DFT-PBE predicts that In2AsSb (R3m, No. 160) (uniaxially strained by +1% along [1-100]) has an E_strain of 0.450 meV atom⁻¹ and a uniaxial stress σ (positive in tension) of 0.476 GPa.
hybrid DFT (HSE06) predicts that zinc-blende FeO (at the lattice parameters of ZnO) has a max. atomic spin moment ms of 3.802 μ_B. In the lab, FeO (Fm-3m) shows an ordered moment of 4.03 μB (for Fe, for the composition Fe₀.₉₉O, at 8 K, by neutron diffraction, on a powder).
AM05 predicts that Co7AgO8 (R-3m, No. 166) has a theoretical band-gap energy of 0.00 eV.
mBJ predicts that HfWO5 (Pm) (+2.4% shear strain between [010] and [001]) has a conduction-band effective mass of 0.94 m_0.
SevenNet-l3i5 (machine-learned potential) gives WMoN2 (Pmma) (+3% uniaxial strain along [010], other dimensions held) an E_strain of 12.96 meV atom⁻¹ and a uniaxial stress σ (positive in tension) of 12.89 GPa.
r2SCAN+D3(BJ)-ATM+SOC predicts that In2BiBr (Imm2) (+2.25% biaxial strain in the (001) plane) has a N(E) within ~0.2 eV of EF of 0.326 states/eV per atom and a Fermi-surface average of vF of 5.754 10⁵ m/s.
hybrid DFT (HSE06) gives AlScYN3 (P3m1, No. 156) a theoretical band-gap energy of 1.26 eV.
HSE06@PBE gives HfZrO4 (P21/m) (-0.5% biaxial strain in the (010) plane) a theoretical band-gap energy of 6.23 eV.
DFT-PBE gives InSc2N3 (P-3m1, No. 164) a mass density of 5.675 g/cm3, a nearest-neighbor distance averaged over all atoms of 2.273 angstrom, a unit cell dimension a of 3.255 angstrom, a c lattice constant of 7.870 angstrom and a ⟨dNN⟩ (In site, 6-fold coordination) of 2.336 angstrom.
r2SCAN+D4 gives MgCd3Se4 (Cmmm, No. 65) (remark: doubtful: the gap is so narrow that the bands may be crossed or inverted) a theoretical smallest direct gap of 0.040 eV.
hybrid DFT (HSE06) predicts that InSc4YN6 (Cm, No. 8) (under +1.2% shear between [010] and [001]) has a theoretical band-gap energy of 1.68 eV.
vdW-DF-cx predicts that Ge4Se3Te (Pm, No. 6) (-3% biaxial strain parallel to (001)) has an E_strain of 16.01 meV atom⁻¹ and an average in-plane normal stress (+ tensile, − compressive) of -3.603 GPa.